Computed values

[SCAN] Pb3Zn3Te5Se [Cm] (remark: doubtful: it includes the strain energy of another functional's geometry): energy of formation = -0.3 eV per atom
[r²SCAN+rVV10] ReZnO3 [No. 148]: energy of formation = -1.5 eV per atom
[PBEsol] MoWHg2N4 [No. 187]: energy of formation = 0.0 eV per atom
[PBEsol] MgBa4Te5 [No. 166]: energy of formation = -1.6 eV per atom
[RPA@r²SCAN] PbNa2K2O4 [No. 12]: energy of formation = -1.4 eV per atom
[HSE06+D3(BJ)] Pt2ZrSSe5 [No. 156] (remark: doubtful: it includes the strain energy of another functional's geometry): energy of formation = -0.8 eV per atom
[PBEsol] GaIr2Y2 [No. 71]: energy of formation = -0.8 eV per atom
[PET-OMat-S (machine-learned potential)] CoSc2 [No. 140]: energy of formation = -0.3 eV per atom [observed: formation enthalpy -80.09 kJ/mol, or -0.2767 eV/atom (powder, direct synthesis calorimetry)]
[r²SCAN+D3(BJ)-ATM] CaGa2O4 [Cmcm]: energy of formation = -2.5 eV per atom
[HSE06] Cu2SiSe3 [No. 36]: energy of formation = -0.4 eV per atom
[r2SCAN] CuK2Br [No. 63]: energy of formation = -0.8 eV per atom
[MACE-MPA-0 (machine-learned potential)] CdKClBr2 [No. 11] (remark: doubtful: it relaxed to a cell whose proportions differ from the given one's by over 8%): energy of formation = -1.4 eV per atom